Calculated properties

| Crystal | Space group | System | Functional | Remark | Result | expt. |
|---|---|---|---|---|---|---|
| TaW2Mo3 | P4/mmm | - | PET-MAD-S 1.6 (machine-learned potential) | - | Hill-averaged shear modulus G<sub>H</sub> 99.32 GPa; Hill-averaged Young's modulus 256.8 GPa; c<sub>11</sub> 352.5 GPa; c<sub>12</sub> 133.3 GPa; c<sub>13</sub> 136.4 GPa; c<sub>33</sub> 341.2 GPa | - |
| As<sub>4</sub>CaH<sub>4</sub>Mg<sub>3</sub> | P2, #3 | - | r2SCAN meta-GGA | doubtful: it relaxed to a cell whose proportions differ from the given one's by over 8% | harmonic average of the effective mass of holes over crystal directions 0.390 mₑ; Hill-averaged shear modulus G<sub>H</sub> 13.35 GPa; Hill-averaged Young's modulus 34.53 GPa; Poisson's ratio (Hill) 0.293; aggregate compressional wave velocity V<sub>P</sub> 3.927 km/s | - |
| CaHfN<sub>2</sub> | I4<sub>1</sub>/amd, #141 | - | r2SCAN meta-GGA | - | mass per unit volume 7.959 g cm⁻³; mean nearest-neighbor separation 2.214 Å; a 4.654 Å; lattice constant c 9.499 Å; average of the 6 shortest interatomic distances from the Ca site 2.416 Å | - |
| CdPt<sub>5</sub> | P4/mmm, #123 | - | optB88-vdW | - | density of states within about 0.2 eV of the Fermi energy 1.357 states/eV per atom | - |
| AlIn<sub>2</sub>Ti<sub>2</sub>Zr | I4/mmm, #139 | - | PET-OMat-S (machine-learned potential) | without LO-TO splitting | highest phonon wavenumber at q = 0 (without LO–TO splitting) 311 cm-1 | - |
| Al<sub>7</sub>Ca<sub>2</sub>Cu | P4mm, #99 | - | r2SCAN meta-GGA | - | E<sub>f</sub> -0.29 eV per atom | - |
| LaNi<sub>2</sub>P<sub>2</sub> | I4/mmm, #139 | +2% (001) biaxial strain, out-of-plane dimension fixed | r2SCAN meta-GGA | - | room-temperature resistivity 52.5 μΩ-cm | unstrained LaNi2P2 (I4/mmm): resistivity = 152 μΩ cm (polycrystal, 300 K, four-probe ac) |
| MgHg5Se4Te2 | P3m1 | +2% biaxial strain in the (0001) plane, other dimensions held | GGA-PBEsol | - | ΔE vs. the undeformed cell 7.685 meV per atom; average of the two in-plane principal stresses (tension taken as positive) 1.947 GPa | - |
| B8 barium oxide | - | (10-10) plane strained biaxially by -2% | B3PW91 | - | calculated band-gap energy 4.16 eV | unstrained BaO (Fm-3m): band gap = 4.2 eV (single crystal) |
| Ti3Ta2NbCu3Ru3 | Cmm2 | - | r2SCAN meta-GGA | without LO-TO splitting | highest phonon wavenumber at q = 0 (without LO–TO splitting) 292 cm-1 | - |
| AlNaTe<sub>2</sub> | C2, #5 | - | r2SCAN meta-GGA | - | low-frequency dielectric constant 5.0 | - |
| As<sub>2</sub>BiIn<sub>4</sub>N | R3m, #160 | - | HSE06 hybrid DFT | - | E<sub>f</sub> 0.08 eV per atom | - |
| AgCdY<sub>2</sub> | P4/mmm, #123 | (001) plane strained biaxially by -2.4% | r2SCAN meta-GGA | - | average volume per atom 24.7 Å^3/atom | - |
| Na2AcLuSe4 | P2/m | - | HSE06 hybrid DFT | - | E<sub>f</sub> -1.87 eV per atom | - |
| CuPt-ordered In<sub>0.5</sub>Al<sub>0.5</sub>P | - | - | PET-OMat-S (machine-learned potential) | - | Tr(κ<sub>L</sub>)/3 at 300 K 33.48 W/(m K); κ<sub>lat</sub> ⊥ c at 300 K 37.23 W/(m K); lattice thermal conductivity κ<sub>L</sub> along c at 300 K 25.99 W/(m K); lattice thermal conductivity (κ<sub>xx</sub> + κ<sub>yy</sub> + κ<sub>zz</sub>)/3 at 300 K with one isotope per element 33.61 W/(m K) | - |
| BaBiO<sub>6</sub>SrV | R3, #146 | - | r2SCAN meta-GGA | - | average volume per atom 14.9 Å^3/atom | - |
| Ba<sub>2</sub>GeO<sub>6</sub>Zr | Fm-3m, #225 | - | PET-MAD-S 1.6 (machine-learned potential) | - | average volume per atom 13.2 Å^3/atom | - |
| BeHSbSr | P3m1, #156 | - | HISS+SOC | - | calculated band-gap energy 1.95 eV | - |
| Cs<sub>2</sub>H<sub>4</sub>Sr | I4/mmm, #139 | - | PET-MAD-S 1.6+D3(BJ) (machine-learned potential) | without LO-TO splitting | highest phonon wavenumber at q = 0 (without LO–TO splitting) 1110 cm-1 | - |
| AgCu<sub>3</sub>Ga<sub>2</sub> | P3m1, #156 | - | GGA-PBEsol | - | ρλ along the c-axis 9.773 10⁻¹⁶ Ω m² | - |
| iron tetranitride | P-1, #2 | (001) plane strained biaxially by -3% | vdW-DF | - | average volume per atom 7.6 Å^3/atom | - |
| CSnV<sub>2</sub> | P6<sub>3</sub>/mmc, #194 | lattice parameters set to V<sub>2</sub>CGe values | SOGGA11 | - | calculated band-gap energy 0.00 eV | - |
| O<sub>4</sub>PtZr | I4<sub>1</sub>md, #109 | - | GGA-PBEsol | - | harmonic average of the effective mass of holes over crystal directions 1.498 mₑ; Hill-averaged shear modulus G<sub>H</sub> 74.45 GPa; Hill-averaged Young's modulus 201.4 GPa; c<sub>11</sub> 428.3 GPa; c<sub>12</sub> 26.69 GPa | - |
| ordered ZnS<sub>0.5</sub>Se<sub>0.5</sub> | P-4m2, #115 | - | DFT-LDA | doubtful: it includes the strain energy of another functional's geometry | energy relative to the P3m1 phase -7.04 meV per atom | - |
| Sr2LaNbO6 | R-3 | - | r2SCAN meta-GGA | - | frequency of the lowest Γ-point optical mode (negative values denote imaginary frequencies) 63.80 cm-1; mean clamped-ion dielectric constant 4.280; long-wavelength refractive index n<sub>∞</sub> averaged over polarisation directions 2.069; double refraction (n<sub>e</sub> − n<sub>o</sub>) -0.018 | - |
| CdF<sub>6</sub>NaRb | P312, #149 | shear strain of +3% between the [11-20] and [0001] directions | GGA-PBEsol | - | frequency of the lowest Γ-point optical mode (negative values denote imaginary frequencies) 42.69 cm-1 | - |
| Co<sub>3</sub>GaMg<sub>2</sub> | R-3m, #166 | (0001) plane strained biaxially by +2% | HSE06 hybrid DFT | doubtful | ΔE vs. the undeformed cell 8.268 meV per atom; average of the two in-plane principal stresses (tension taken as positive) 4.129 GPa | - |
| YPtPdIn | F-43m | - | HSE06 hybrid DFT | - | c<sub>44</sub> 38.66 GPa; Poisson's ratio (Hill) 0.378; aggregate compressional wave velocity V<sub>P</sub> 3.869 km/s; v<sub>t</sub> (polycrystal) 1.715 km/s; Debye temperature (elastic) 214.9 K | - |
| O<sub>8</sub>Sr<sub>6</sub>Zr | Fm-3m, #225 | - | r2SCAN meta-GGA | - | low-frequency dielectric constant 13.7 | - |
| CaMgO<sub>6</sub>WY | Cm, #8 | - | r2SCAN meta-GGA | - | E<sub>f</sub> -2.89 eV per atom | - |
| CaOS<sub>3</sub>Sr<sub>3</sub> | P4/mmm, #123 | - | HSE06 hybrid DFT | doubtful: the cell and its end members may not have kept one structure | enthalpy of mixing ΔH<sub>mix</sub> from the Pm-3m end members Sr<sub>3</sub>CaO<sub>4</sub> and Sr<sub>3</sub>CaS<sub>4</sub> 176.0 meV per atom | - |
| CaYSe2 | P4/mmm | - | GGA-PBEsol | without LO-TO splitting | highest phonon wavenumber at q = 0 (without LO–TO splitting) 232 cm-1 | - |